beta-FeB (space group Pnma) / PW91 (remark: doubtful: it includes the strain energy of another functional's geometry) / formation enthalpy -0.35 eV per atom; vs measured: formation enthalpy -71.2 kJ/mol (powder, 298 K)
TiBiRu2O6 (space group R3) / revPBE (remark: doubtful: it includes the strain energy of another functional's geometry) / formation enthalpy -1.20 eV per atom